First-principles data

According to r2SCAN, from the optical spectrum, Zr3Cu2Zn [Fd-3m] has an intraband plasma frequency of 2.33 eV.
According to r2SCAN, Ga2SiO5 [Pnnm] has a net spin moment of 0.00 μ_B/atom.
At the PBEsol level, C1 N1 Ti2 [Imma] shows a shear modulus G of 211 GPa and a modulus of elasticity of 507 GPa. As measured, C1 N1 Ti2 (alloy, Fm-3m) has a Young's modulus of 430 GPa (sound velocity).
According to r2SCAN+rVV10, I7 Nb3 Te1 [R3m] has a density of 5.96 g/cm³, an energy relative to competing phases of 9 meV atom⁻¹ and a cohesion energy of 3.67 eV/atom.
According to r2SCAN, In3 Sr2 Zn1 [Cm] has a plasma frequency anisotropy ωp,mid/ωp,max along the principal axes of 0.84, a fraction of incident solar radiation absorbed by a flat surface of 43 %, a daylight transmittance at a film thickness of 10 nm of 17 %, a localised surface plasmon Q factor (−ε1/ε2) for 633 nm light of 0.00, an optical reflectivity at a wavelength of 633 nm of 58 % and a reflectivity difference ΔR between polarisations at λ = 633 nm of 3 points.
At the r2SCAN+U level, Ca1 O12 P3 Ti1 V1 [R3c] (remark: the magnetic order is undecided) shows a net spin moment of 0.11 μ_B/atom.
According to r2SCAN, CaCu5-type YFe5 [P6/mmm] has a maximum magnetic moment on an individual atom of 2.77 Bohr magnetons, a saturation magnetic polarisation Js of 1.58 T, a magnitude of the spin polarization at the Fermi level of 65 % and a ferromagnetic stabilization energy relative to the lowest competing magnetic order of 163 meV per magnetic atom.
At the Boltzmann equation in r2SCAN level, Zn4TeSe2S [I-42m] shows a coherence fraction κC/(κP + κC) at room temperature from r2SCAN BTE calculations of 0.98 %, a ratio of largest to smallest principal lattice thermal conductivity at room temperature from the phonon Boltzmann equation at the r²SCAN level of 1.04, a lowest principal lattice thermal conductivity at room temperature from the phonon Boltzmann equation with r2SCAN force constants of 12.45 W/m·K, a r2SCAN BTE mode-averaged phonon linewidth normalized by frequency at room temperature of 1.19 % and a directionally averaged lattice contribution to the thermal conductivity at room temperature (DFT, r2SCAN) of 12.6 W/m·K.
According to r2SCAN+rVV10, the (100) surface of Ag5Te3 [I4/mcm] has a surface energy σ of 0.36 J/m².
According to r2SCAN, intrinsic part, bands filled at 300 K, Cu4 Li1 Th1 [F-43m] has an unconventional spin Hall conductivity (r²SCAN, spin polarisation along the spin flow) of 0 ħ/e S/cm and a r2SCAN SHC of 273 ħ/e S/cm.
According to HSE06, F4 Sr1 Zn1 [C2/c] has an average volume per atom of 14.2 Å³/atom. As measured, F4 Sr1 Zn1 (I41/a) has a volume of 14.42 Å³/atom (diffraction).
According to r2SCAN, Zr3Sn [Pm-3m] has a calculated bandgap energy of 0.00 eV. In the lab, Zr3Sn (A15, Pm-3n) shows a band gap of 0 eV (a metal, no gap).
At the r2SCAN+rVV10 level, Ca3 O6 W1 (21-34) [R-3] shows an ionisation energy of 4.49 eV.
At the HSE06 with independent particles, at long wavelengths level, CaF2 [Fm-3m] (wavelength: 589) shows an independent-particle refractive index n(λ → ∞) from the HSE06 band structure of 1.45 and a HSE06 independent-particle birefringence in the long-wavelength limit of 0.000. When it is measured, the refractive index is 1.43 (fluorite, at 1000 nm). When CaF2 (Fm-3m) is measured, the size of the birefringence is 0.0025 (evaporated film, from columnar microstructure, optic axis normal to film).
According to phonons at Γ and the response to a field (r2SCAN+U), Ni3 O8 Zn2 [C2/m] has an AMSET input static dielectric constant ε0 of 13.5 and a ħω_po of 47 meV.
At the r2SCAN level, Mo1 Nb3 [Fm-3m] shows a square root of the Fermi-surface average of v_F² of 6.75 10⁵ m/s, a plasma energy along the a direction of 8.55 eV, a plasma frequency ωp along b of 8.55 eV and an unscreened plasma frequency along c of 8.55 eV.